| crystal | space group | case | functional | remark | result | expt. |
|---|---|---|---|---|---|---|
| Cd3Au4Ti2 | P-3m1 | - | SOGGA | - | ΔHf -0.23 eV atom⁻¹ | - |
| Ni2PtMn | P4/mmm | on the lattice of MnPtPd2 | DFT-HSE06 | - | computed bandgap 0.00 eV | - |
| TiCo2Mo | I-4m2 | at 10 GPa | r2SCAN-L | doubtful: it includes the strain energy of another functional's geometry | H − H(I4/mmm) 65.19 meV per atom | - |
| ordered Ge0.5Si0.5O2 | Fdd2 | - | rigid-ion Morse (force field) | - | volume 15.4 Å^3/atom | - |
| W2Cr5 | I4/mmm | - | DFT-PBEsol | - | ΔHf 0.10 eV atom⁻¹ | - |
| Ga4NAsSb2 | P3m1 | - | vdW-DF2 | - | D(E) averaged from about 0.2 eV below to about 0.2 eV above EF 0.205 states/eV per atom | - |
| Ni2Co2Fe3Mn3 | P4mm | - | PET-OMat-S (machine-learned potential) | - | ΔHf 0.02 eV atom⁻¹ | - |
| BiF3 (bismuth trifluoride) | Cmcm | - | MACE-MPA-0+D3(BJ) (machine-learned potential) | - | volume 13.7 Å^3/atom | BiF3 (Fm-3m): volume = 12.10 Å³/atom (295 K, diffraction) |